Pb₆S₃SeTe₂ (C2/m, No. 12) was studied in hybrid DFT (HSE06), where its calculated band gap equals 0.78 eV.
Within DD-RSH-CAM, gallium(II) selenide (Pnnm, No. 58) is found to have a calculated band gap of 2.16 eV. Experimentally, GaSe (P-6m2) has a band gap of 2.0 eV (300 K).
Mg₆TeS₅ (Pm, No. 6) was studied in DFT (PBEsol), where its calculated band gap equals 1.77 eV.
Within WC, WMoPd₄ (P4/mmm, No. 123) is found to have a calculated band gap of 0.00 eV.
c-boron nitride (under +0.75% shear between [110] and [001]) was studied in sX-LDA, where its calculated band gap equals 5.51 eV. When unstrained BN (cubic, F-43m) is measured, the band gap is 6.0 eV.
B₃As₂Sb (Imm2, No. 44) (under uniaxial strain of -1.5% in the [010] direction) was studied in optB88-vdW, where its calculated band gap equals 1.11 eV.
Within SCAN, CuIn3Sb2Te2 (P-4m2) (-3% uniaxial strain along [100], other dimensions held) is found to have a calculated band gap of 0.00 eV.
Within SCAN0, RbPCl3F (P1) (on the lattice of RbAsCl3F) is found to have a calculated band gap of 5.82 eV.
Within WC, ZnSiAs2 (R3m) (-2% biaxial strain in the (11-20) plane) is found to have a calculated band gap of 0.00 eV. Experiment gives unstrained ZnSiAs2 (chalcopyrite, I-42d) a band gap of 1.74 eV (298 K, pseudodirect).
Co₃Si (P6₃/mmc, No. 194) (under uniaxial strain of +2.4% in the [0001] direction) was studied in PBEsol+DMFT, where its calculated band gap equals 0.00 eV. In the lab, unstrained Co3Si (phase not stated) shows a band gap of 0 eV (metallic, no gap).
Within HSE06@PBE, B₃N₂P (I4̄m2, No. 119) (under uniaxial strain of +1.5% in the [100] direction) is found to have a calculated band gap of 2.23 eV.
Ni2AgCuIn2 (P3m1) (-1% biaxial strain in the (11-20) plane) was studied in r²SCAN+rVV10, where its calculated band gap equals 0.00 eV.
SrAg₂SiS₄ (I222, No. 23) was studied in hybrid DFT (HSE06), where its calculated band gap equals 1.71 eV. When SrAg2SiS4 (tetragonal Ag2BaGeS4 type, I-42m) is measured, the band gap is 2.08 eV (powder, diffuse reflectance).
In₃GaAlP₅ (R3m, No. 160) (with the lattice vectors of In₃GaAlAs₅) was studied in vdW-DF3-opt2 (remark: doubtful: the gap is so narrow that the bands may be crossed or inverted), where its calculated band gap equals 0.06 eV.
Within hybrid DFT (HSE06), Ti₂Zn₂InGa (P6̄m2, No. 187) is found to have a calculated band gap of 0.00 eV.
Within DD-r²SCANH, BaGeF₄ (Amm2, No. 38) is found to have a calculated band gap of 6.94 eV.